cubic YCu (#221) was studied in LDA, where its V/N equals 19 Å^3/atom.
The (010) surface plane of orthorhombic TiW (#65) (6.8 Å film) was studied in PBE, where its average nearest-neighbour interatomic distance equals 2.702 Å, its height difference between the highest and lowest nuclei in the film equals 4.602 Å and its minimum interatomic distance equals 2.659 Å.
The (010) surface plane of monoclinic ordered AlP0.5Sb0.5 (#8) (8.3 Å film) was studied in HSE06@PBE, where its E_vac − E_VBM equals 5.6 eV.
The (010) surface plane of orthorhombic Ge2N2O (#36) (11.7 Å film) was studied in HSE06@PBE, where its calculated band gap equals 3.0 eV.
Within PBE, tetragonal Zr2Al (#140) is found to have an E_f of -0.3 eV per atom.
The (0001) surface plane of beta-Ge3N4 (4.6 Å film) was studied in PBEsol, where its surface energy σ equals 2.2 J/m^2.
Within SevenNet-0+D3(BJ) (machine-learned potential), a freestanding sheet of monoclinic ordered W0.5Mo0.5S1.5Se0.5 (#8) (2 layers) is found to have a cleaving energy of 0.5 J/m^2.
Within PBE+rVV10L, a sheet of Sb2Se3 (Pnma) (2 layers) is found to have an E_vac − E_VBM of 5.0 eV. As measured, Sb2Se3 (orthorhombic, Pbnm setting, Pnma) has an ionisation energy of 5.13 eV ((100) face, XPS valence band edge and secondary electron cut-off).
Within LDA, the (110) surface plane of cubic CaCl2 (#225) (9.4 Å film) is found to have an E_vac − E_CBM of 2.0 eV.
Within PBE+D3(BJ), a freestanding sheet of β-GaSe (1 layer) is found to have an average nearest-neighbour interatomic distance of 2.462 Å, a vertical distance between the top and bottom atoms of 4.811 Å and a lattice parameter a of 3.772 Å.
Within TPSS, AlN (remark: doubtful: it includes the strain energy of another functional's geometry) is found to have an E_f of -1.5 eV per atom. When it is measured, the formation enthalpy is -76.1 kcal/mol (298 K, dissociation pressure).
trigonal Be2BiI (#156) was studied in PBEsol, where its lattice parameter a equals 4.134 Å, its unit-cell edge length c equals 6.889 Å, its D_calc equals 5.765 g/cm3, its average nearest-neighbour interatomic distance equals 2.466 Å and its minimum interatomic distance equals 2.408 Å.
Within r2SCAN, the (11-20) surface plane of rhombohedral TaSiC2 (#160) (4.8 Å film) (remark: doubtful: it includes the strain energy of another functional's geometry) is found to have a surface energy σ of 2.0 J/m^2.
A neutral B interstitial in TaNb3C4 (P-6m2) (32-atom cell) was studied in PBEsol, where its largest host-atom relaxation distance equals 0.577 Å.
Within SCAN, HfSnS2Se2 (Cm) (remark: doubtful: it includes the strain energy of another functional's geometry) is found to have an E_f of -1.0 eV per atom.
Within PBEsol, rhombohedral ordered Cd0.2Zn0.8Se0.6Te0.4 (#160) is found to have a C44 of 19.03 GPa.
Within PBEsol, monoclinic PdAuSn6Bi2 (#3) is found to have an E_f of -0.2 eV per atom.
Within MACE-MPA-0 (machine-learned potential), a Ga_Ge center (site 2 of 4) in triclinic Si2GeN4 (#1) (1 in 4) is found to have a ΔE_sub of 0.3 eV.
Within rSCAN, a freestanding sheet of rhombohedral ordered In0.5Ga0.5S0.5Se0.5 (#160) (3 layers) (remark: doubtful) is found to have an E_vac − E_CBM of 5.4 eV.
Within rev-vdW-DF2, a freestanding sheet of monoclinic CdSnI3Br (#8) (1 layer) is found to have a hole conductivity effective mass (directional harmonic mean) of 0.830 mₑ.
Within SevenNet-l3i5 (machine-learned potential), a neutral H_i center in kesterite Cu2ZnSnS4 (32-atom cell, from the pure elements) is found to have an E_form of 0.5 eV.
Within PBEsol, the (110) surface plane of tetragonal TiTaC2 (#123) (6.6 Å film) is found to have a density of electronic states g(E) within roughly 0.2 eV on either side of the Fermi level of 0.275 states/eV per atom.
Within PBE, cubic Ti3Sn (#221) is found to have a lattice parameter a of 4.167 Å, a D_calc of 6.021 g/cm3, an average nearest-neighbour interatomic distance of 2.946 Å and a minimum interatomic distance of 2.946 Å. Measurements on Ti3Sn (P63/mmc) find a density of 6 g/cm³.
hexagonal LuHf2Zr (#187) was studied in MACE-MPA-0 (machine-learned potential) (remark: without LO-TO splitting), where its highest Γ-point phonon frequency equals 101 cm⁻¹.
Within PW91, the (110) surface of HfPtSi (F-43m) (10.8 Å film) is found to have an E_vac − E_VBM of 3.8 eV.
Within PBE, the (11-20) surface of GeSiCSn (P3m1) (7.5 Å film) is found to have a surface energy σ of 0.8 J/m^2.
The (100) surface of ThAgPO (P4/nmm) (5.9 Å film) was studied in r2SCAN, where its density of electronic states g(E) within roughly 0.2 eV on either side of the Fermi level equals 0.187 states/eV per atom.
Ga2Al2PAs3 (Amm2) was studied in PBE+D3, where its calculated band gap equals 1.0 eV.
Within PBEsol, rhombohedral Co3NiSi4 (#146) is found to have a V/N of 11 Å^3/atom.
Within PBEsol, tetragonal FeCoPd (#107) is found to have a wavenumber of the lowest-lying optical phonon at the Brillouin zone centre (negative if imaginary) of 70.06 cm⁻¹.
Within HSE06@PBE, the (110) surface plane of cubic HfSiO4 (#216) (8.7 Å film) is found to have an E_vac − E_CBM of 4.7 eV.
Within r2SCAN, monoclinic ordered In0.8Ga0.2Sb0.6As0.4 (#8) is found to have a calculated band gap of 0.0 eV.